Simulation summary

We ran DFT-r2SCAN on CuPt-type In₀.₅Al₀.₅P (at 1 GPa) and found that its volumetric change is -1.236 %.
When ordered Mg₀.₂₅Cd₀.₇₅Te (Pmm2, #25) is calculated with HISS (remark: without LO-TO splitting), the highest phonon wavenumber at q = 0 (without LO–TO splitting) is 256 1/cm.
We ran DFT-HSE06 on La2O3 (Pnma) and found that its calculated energy gap is 3.87 eV. Experiment gives La2O3 (P-3m1) a band gap of 5.4 eV (single crystal, optical absorption edge).
When RbScTe₂ (P6₃/mmc, #194) is calculated with DFT-r2SCAN, the static dielectric constant κ is 13.8.
When Mg2Cd2STe3 (Pmm2) is calculated with r²SCAN+D4+SOC, the calculated smallest direct gap is 1.500 eV.
When ordered InP₀.₈Sb₀.₂ (I-4m2, #119) (-3% biaxial strain in the (001) plane) is calculated with DFT-PBEsol, the lowest optical-branch frequency at the BZ center (negative for an imaginary mode) is 31.28 1/cm.
When SrSn₂Sb₂ (R-3m, #166) (on the lattice of SrAl2Sb2) is calculated with DFT-PBEsol, the N(E) within ~0.2 eV of E_F is 0.356 states/eV per atom.
When Bi₃O₄Br (P4/mmm, #123) is calculated with SevenNet-0 (machine-learned potential), the lowest optical-branch frequency at the BZ center (negative for an imaginary mode) is 41.69 1/cm.